DFT (r2SCAN) predicts that a neutral nitrogen-on-phosphorus antisite defect (N_P) (site 1 of 3) in Al3 N1 P2 (space group P4̄m2) (periodic cell with 48 atoms) has a calculated largest energy gap near the Fermi level of 0.694 eV and a calculated highest occupied to lowest unoccupied eigenvalue gap of 0.694 eV.

hybrid DFT (HSE06) gives bromine substituting for sulfur (Br_S) (site 2 of 4) in Mg3 S4 Te2 Zn3 (space group P3m1) (sublattice concentration 1/12) (remark: doubtful: the k-mesh, or the interpolation on it, may be too coarse) a calculated largest energy gap near the Fermi level of 1.061 eV.

DFT (PBEsol) predicts that sulfur substituting for selenium (S_Se) (site 4 of 4) in Mo2 Ru1 Se4 (space group P1̄) (sublattice concentration 1/16) has a calculated largest energy gap near the Fermi level of 0.327 eV and a calculated highest occupied to lowest unoccupied eigenvalue gap of 0.327 eV. Measurements on undoped Mo2 Ru1 Se4 (Chevrel phase, R-3) find a band gap of 1.3 eV.

hybrid DFT (HSE06) predicts that Sn substituting for Ge (3-fold site) in GeC (space group P-6m2) (1 in 16) has a calculated largest energy gap near the Fermi level of 1.193 eV and a calculated highest occupied to lowest unoccupied eigenvalue gap of 1.193 eV.

r2SCAN+D4 predicts that Br1 F4 K1 (space group I4/mcm) has a calculated largest energy gap near the Fermi level of 3.761 eV and a calculated highest occupied to lowest unoccupied eigenvalue gap of 3.761 eV.

hybrid DFT (HSE06) predicts that cadmium substituting for aluminum (Cd_Al) in Al2 In1 N4 Sc1 (space group C2/m) (sublattice concentration 1/8) has a calculated largest energy gap near the Fermi level of 2.869 eV and a calculated highest occupied to lowest unoccupied eigenvalue gap of 0.000 eV.

DD-r2SCANH gives a neutral iodine interstitial (Iᵢ) in Ge1 I2 (space group R3̄m) (periodic cell with 36 atoms) a calculated largest energy gap near the Fermi level of 1.077 eV, a calculated highest occupied to lowest unoccupied eigenvalue gap of 0.988 eV, a net magnetic moment of the simulation cell (spin only) of 1 Bohr magnetons and a maximum spin magnetic moment on a single atom of 0.466 Bohr magnetons. As measured, undoped Ge1 I2 (P-3m1) has a band gap of 2.59 eV (optical measurement).

hybrid DFT (HSE06) predicts that a neutral Te interstitial in MgCd5Te6 (space group R3) (24-atom cell) has a calculated largest energy gap near the Fermi level of 0.937 eV and a calculated highest occupied to lowest unoccupied eigenvalue gap of 0.937 eV.

DFT (PBEsol) predicts that Hg1 In4 P4 S1 (space group R3m) has a calculated largest energy gap near the Fermi level of 0.325 eV and a calculated highest occupied to lowest unoccupied eigenvalue gap of 0.325 eV.

hybrid DFT (HSE06) predicts that phosphorus substituting for sulfur (P_S) (site 1 of 2) in S2 Se1 Zn3 (space group P6₃mc) (sublattice concentration 1/16) has a calculated largest energy gap near the Fermi level of 2.585 eV and a calculated highest occupied to lowest unoccupied eigenvalue gap of 0.000 eV.

mBEEF gives a neutral Si vacancy (next to 1 Ge and 3 Si) in GeSi3 (space group Pmmn) (32-atom cell) a calculated largest energy gap near the Fermi level of 0.222 eV and a calculated highest occupied to lowest unoccupied eigenvalue gap of 0.000 eV.

PBEsol+SOC gives gamma-TeO₂ a calculated largest energy gap near the Fermi level of 2.895 eV and a calculated highest occupied to lowest unoccupied eigenvalue gap of 2.895 eV. Experimentally, TeO2 (P43212) has a band gap of 3.69 eV (powder, 295 K, diffuse reflectance).

hybrid DFT (HSE06) predicts that 2H delafossite AgAlO₂ has a calculated largest energy gap near the Fermi level of 2.885 eV and a calculated highest occupied to lowest unoccupied eigenvalue gap of 2.885 eV. In experiments on AgAlO2 (Pna21), the band gap is 2.8 eV (powder).

hybrid DFT (HSE06) predicts that ordered Ge₀.₃₁₂₅Si₀.₆₈₇₅ (space group Cm) has a calculated largest energy gap near the Fermi level of 1.097 eV and a calculated highest occupied to lowest unoccupied eigenvalue gap of 1.097 eV.

DFT (r2SCAN) gives sodium substituting for potassium (Na_K) in H1 K1 S1 (space group R3m) (sublattice concentration 1/12) a calculated largest energy gap near the Fermi level of 3.818 eV and a calculated highest occupied to lowest unoccupied eigenvalue gap of 3.818 eV.

DD-r2SCANH gives magnesium substituting for cadmium (Mg_Cd) in chalcopyrite CdSnP₂ (space group I4̄2d) (sublattice concentration 1/8) a calculated largest energy gap near the Fermi level of 1.361 eV and a calculated highest occupied to lowest unoccupied eigenvalue gap of 1.361 eV. As measured, undoped CdSnP2 (chalcopyrite, I-42d) has a band gap of 1.17 eV (298 K, direct).

DFT (r2SCAN) predicts that a neutral Rb vacancy (site 2 of 2) in Rb4KI5 (space group Immm) (30-atom cell) has a calculated largest energy gap near the Fermi level of 4.485 eV and a calculated highest occupied to lowest unoccupied eigenvalue gap of 0.000 eV.

DD-RSH-CAM predicts that Ga2 Ge1 Na2 Se6 (space group Fdd2) has a calculated largest energy gap near the Fermi level of 3.474 eV and a calculated highest occupied to lowest unoccupied eigenvalue gap of 3.474 eV.

MS-PBEl gives Ca substituting for Na in NaLaOsH6 (space group F-43m) (1 in 8) (remark: doubtful: the moment doesn't fit the electron count, so bands are partly filled on this k-mesh) a calculated largest energy gap near the Fermi level of 2.640 eV and a calculated highest occupied to lowest unoccupied eigenvalue gap of 0.000 eV.

r2SCAN+D4 gives inverse spinel MgIn₂O₄ (space group Imma) a calculated largest energy gap near the Fermi level of 2.058 eV and a calculated highest occupied to lowest unoccupied eigenvalue gap of 2.058 eV.

DFT (PBEsol) predicts that selenium substituting for tellurium (Se_Te) (4-fold site) in Cs2 Te3 (space group Immm) (sublattice concentration 1/21) has a calculated largest energy gap near the Fermi level of 0.682 eV and a calculated highest occupied to lowest unoccupied eigenvalue gap of 0.682 eV.

OFR2 gives Al substituting for Pb in Sr2CaPbS4 (space group P2/m) (25% Al) a calculated largest energy gap near the Fermi level of 1.842 eV and a calculated highest occupied to lowest unoccupied eigenvalue gap of 0.000 eV.

DFT (r2SCAN) predicts that selenium at a substitutional site (Se_C) in cubic diamond (C) (sublattice concentration 1/54) (remark: doubtful: the moment doesn't fit the electron count, so bands are partly filled on this k-mesh) has a calculated largest energy gap near the Fermi level of 3.440 eV and a calculated highest occupied to lowest unoccupied eigenvalue gap of 0.000 eV. Experimentally, undoped C (diamond, Fd-3m) has a band gap of 5.5 eV (298 K).

DFT (PBEsol) predicts that a neutral Be vacancy in RbBe4As3 (space group P4/mmm) (32-atom cell) (remark: doubtful) has a calculated largest energy gap near the Fermi level of 0.242 eV.